First-principles data

Zr3CN (space group R32, #155), point defect Zr_{i}^0, cell size N_atoms = 30 by DFT (PBEsol) → maximum atomic displacement in the host lattice 1.141 Å
HfPt3Se8 (space group P2/m, #10), freestanding sheet, 2-layer slab by DFT (PBE) → E_vac − E_VBM 5.02 eV
MnFePt6 (space group Fm-3m, #225) by DFT (PBEsol) (remark: not the ground state) → magnetization M 1.08 μ_B/atom
CeNi2GaAs (100) (space group I4mm, #107), film thickness 4.1 Å by DFT (r2SCAN) (remark: doubtful: it includes the strain energy of another functional's geometry) → surface energy 1.29 J/m2
AlBN2 (space group Cm, #8), point defect Hg_{Al} (site 2 of 3), 1 of 9 replaced by r2SCAN+rVV10 → maximum spin magnetic moment on a single atom 0.248 μB
Cd3Se2Te (10-10) (space group P63mc, #186), film thickness 3.8 Å by DFT (PBEsol) → computed E_gap 1.50 eV
AgCrTe2 (11-20) (space group R3m, #160), film thickness 4.1 Å by DFT (PBE) → average nearest-neighbour interatomic distance 2.665 Å, geometric slab thickness excluding atomic radii 2.829 Å, shortest nearest-neighbor distance 2.614 Å
Sc2Au2SnGe (space group P-4m2, #115), point defect Mg_{Sc} (site 2 of 2), 1 of 8 replaced by DFT (PBEsol) → ΔE_sub 1.33 eV
SnSi2Ge3 (space group I-4m2, #119) by AM05 → computed energy of the lowest unoccupied state relative to the highest occupied state 0.179 eV
CsKAgGaF6 (space group F-43m, #216), point defect Ba_{Cs}, 1 of 4 replaced by rev-vdW-DF2 (remark: doubtful: it includes the strain energy of another functional's geometry) → ΔE_sub -1.43 eV
beta-Ga2O3 (space group C2/m), (110) surface, 12.0 Å film by PBE0@PBE (remark: doubtful: the cells may differ in a second way, such as a distortion that only some of them made, so their differences needn't come from the stated change) → computed E_gap 4.21 eV; vs measured: bulk Ga2O3 (C2/m): band gap = 4.9 eV (direct)
CsSrGa4H4 (space group P2/m, #10), point defect C_{i}^0, relative to the pure elements, supercell of 40 atoms by DFT (r2SCAN) → defect formation enthalpy ΔHf 2.00 eV
hexagonal FeSe by CHGNet 0.3.0 (machine-learned potential) → volume 16.0 A^3/atom; vs measured: volume = 17.06 Å³/atom (diffraction)
CaHgF2I2 (space group R-3m) by DFT (PBEsol) → volume 24.9 A^3/atom
TiNiSi2 (space group P4/mmm, #123), point defect Vac_{Si}^0 (site 2 of 2), cell size N_atoms = 32 by DFT-LDA → average DOS within approximately ±0.4 eV of the Fermi level 0.542 states/eV per atom
GaAl2Sb3 (space group P3m1), (11-20) surface, 8.8 Å film by DFT (PBE) → average nearest-neighbour interatomic distance 2.683 Å, geometric slab thickness excluding atomic radii 7.211 Å, shortest nearest-neighbor distance 2.669 Å